DFT results

Within r2SCAN+rVV10 with HSE06 band edges, Pnma LaAsTe(001) on Fm-3m CaS(100) is found to have a valence band lineup (LaAsTe measured from CaS) of 2.05 eV and a conduction band lineup (LaAsTe measured from CaS) of -0.893 eV.

the β-Al0.25In0.5Ga1.25O3/β-Al0.25Ga1.75O3 heterojunction (substrate: β-In0.25Ga1.75O3(010)) was studied in a dielectric-dependent hybrid with spin–orbit coupling, where its conduction band lineup (β-Al0.25Ga1.75O3 measured from β-Al0.25In0.5Ga1.25O3) equals 0.422 eV, its calculated energy gap of β-Al0.25In0.5Ga1.25O3 equals 4.57 eV and its calculated energy gap of β-Al0.25Ga1.75O3 equals 5.05 eV.

Rh(111) on Al2O3(0001) (corundum structure) was studied in r2SCAN+rVV10 with HSE06 band edges, where its electron Schottky barrier equals 5.54 eV.

Within r2SCAN+rVV10 with HSE06 band edges, Pm-3m Pd3Sn(110) on I-42d ZnGeAs2(110) (remark: this method failed a lab check: a barrier's change between two metals on one substrate) is found to have an electron Schottky barrier of 0.653 eV and a hole Schottky barrier of 0.368 eV.

trigonal CaZn2P2 (space group P-3m1, trigonal) was studied in r2SCAN, where its atomic volume equals 19 Å³/atom. Experimentally, it has a volume of 19.31 Å³/atom (diffraction).

Within r2SCAN+rVV10 with HSE06 band edges, P213 RhSi(100) on I41/a HfGeO4(001) (remark: this method failed a lab check: a barrier's change between two metals on one substrate) is found to have an electron Schottky barrier of 1.24 eV and a hole Schottky barrier of 5.00 eV.

P-3m1 HfTe2(0001) on P-3m1 CaZn2P2(0001) was studied in r2SCAN+rVV10 (remark: this method failed a lab check: work of separation), where its work of separation equals 0.547 J/m2.

a cubic HoTe (100)/defect chalcopyrite ZnIn2Te4 (100) junction was studied in r2SCAN+rVV10 (remark: this method failed a lab check: work of separation), where its work of separation equals 0.738 J/m2.